Within r²SCAN+rVV10, Al1 F6 K1 Ni1 (space group Imma) is found to have a volume of 13.3 Å³ per atom.

Within r²SCAN, TlAuS2 (space group Imma) is found to have a volume of 23.1 Å³ per atom.

CsTiCl4 (space group Cmcm) was studied in r²SCAN+U+rVV10, where its volume equals 30.8 Å³ per atom.

Within PBE, Ag2 S2 Se1 Sn1 (space group Cc) is found to have a volume of 26.1 Å³ per atom.

K2 Pd1 Te2 (space group Immm) was studied in r²SCAN+rVV10, where its volume equals 31.9 Å³ per atom.

Within r²SCAN, Fe8 Li6 Mn1 O16 (space group P1) is found to have a volume of 11.6 Å³ per atom.

Within r²SCAN, Mn1 O6 Re1 Sr2 (space group I4/mmm) is found to have a volume of 12.2 Å³ per atom.

Co1 Ni1 Pt5 (space group Amm2) was studied in r²SCAN, where its volume equals 14.2 Å³ per atom.

Measurements on RhTe (P63/mmc) find a volume of 19.51 Å³/atom (diffraction). NiAs-type RhTe was studied in PBE, where its volume equals 20.4 Å³ per atom.

Measurements on Cd1 Cr1 F6 (R-3) find a volume of 13.42 Å³/atom (diffraction). Within r²SCAN+U, Cd1 Cr1 F6 (space group R-3) is found to have a volume of 13.3 Å³ per atom.

Within r²SCAN+D4, MoO$_3$·2H$_2$O (space group Cm) is found to have a volume of 9.8 Å³ per atom.

Within r²SCAN+rVV10, Ba3 In2 O4 S2 (space group Amm2) is found to have a volume of 22.4 Å³ per atom.

Fe2 Ga2 Ge1 N5 (space group P1) was studied in r²SCAN, where its volume equals 11.4 Å³ per atom.

O4 V1 Yb2 (space group P4$_2$/ncm) was studied in HSE06, where its volume equals 12.3 Å³ per atom.

Li3 Pd1 Si1 (space group P2$_1$3) was studied in r²SCAN+rVV10, where its volume equals 14.1 Å³ per atom.

LaRuSi2 (space group Cmcm) was studied in r²SCAN, where its volume equals 19.4 Å³ per atom.